DFT results

Within SevenNet-l3i5 (machine-learned potential), α-Mn2O3 [Ia-3] is found to have a volume of 11.1 Å³ per atom. When it is measured, the volume is 10.45 Å³/atom (diffraction).
FeB-type HfSi was studied in DFT-r2SCAN, where its volume equals 16.9 Å³ per atom. In the lab, it shows a volume of 16.97 Å³/atom (diffraction).
ordered Sc0.875Al0.125N [C2/m] was studied in DFT-PBEsol, where its volume equals 10.9 Å³ per atom.
ZnK4P2 [R-3m] was studied in PET-OMat-S (machine-learned potential), where its volume equals 35.0 Å³ per atom. When ZnK4P2 (R-3m) is measured, the volume is 34.53 Å³/atom (diffraction).